Computed values

When Sr3PbO4 in Amm2 is calculated with mBJ, the electron effective mass is 1.04 electron masses. We ran MACE-MPA-0 (machine-learned potential) on Mg2Sn2SSe3 in Pmm2 and found that its formation energy is -0.80 eV per atom. When Na2LiInBr4Cl2 in P1 is calculated with DFT (r2SCAN), the hole mass (harmonic mean over directions) is 3.310 m_e, the highest zone-centre vibration of the computed cell is 257.0 cm⁻¹ and the energy of mixing from Na2LiInBr6 and Na2LiInCl6 in the R3 structure is 0.463 meV/atom. When BaSrZn2O2S2 in P3m1 is calculated with r2SCAN+D3(BJ), the hole mass (harmonic mean over directions) is 1.349 m_e. When Li2MgCdN2 in R3m is calculated with LMBJ, the calculated band gap is 1.47 eV. We ran DFT (r2SCAN) on ScMoN3 in Ama2 and found that its lowest optical phonon at the zone centre (negative if imaginary) is 104.2 cm⁻¹. When Ti2NbCu3 in P-6m2 is calculated with MS0, the density of states within about 0.2 eV of the Fermi level is 1.008 states/eV per atom. We ran B3LYP on MgTiIrIn in F-43m and found that its calculated smallest direct gap is 2.013 eV. We ran r2SCAN+SOC on LaLuSeS in Cm and found that its density of states within about 0.4 eV of the Fermi level is 0.422 states/eV per atom. When Sc2HfNbO in P4/mmm is calculated with CHGNet 0.3.0 (machine-learned potential), the elastic constant C44 is 33.22 GPa, the Poisson's ratio (Hill average) is 0.395, the longitudinal speed of sound in a polycrystal is 4.371 km/s, the transverse speed of sound in a polycrystal is 1.823 km/s and the elastic Debye temperature is 234.8 K. We ran WC on D03 Mn3Ga in Fm-3m (remark: not the ground state) and found that its density of states within about 0.2 eV of the Fermi level is 1.152 states/eV per atom, its mean Fermi velocity is 1.466 10⁵ m/s, its spin polarisation near the Fermi level is 48.96 % and its largest spin moment on one atom is 2.573 μB. When Mn3Ga (I4/mmm) is measured, the ordered moment is 2 μB (powder, for Mn, neutron diffraction). We ran r2SCAN+SOC on La2PdCuAl4 in Amm2 and found that its formation energy is -0.63 eV per atom.